Crystal & Symmetry & Case & Functional & V/N [A^3/atom] & expt. \\
\hline
perovskite gadolinium scandate & - & uniaxial [001] strain of -1% & r2SCAN meta-GGA & 12.5 & unstrained GdScO3 (Pnma): volume 12.47 Å³/atom (diffraction) \\
In2Al4P3As3 & P3m1 & - & r2SCAN meta-GGA & 23.4 & - \\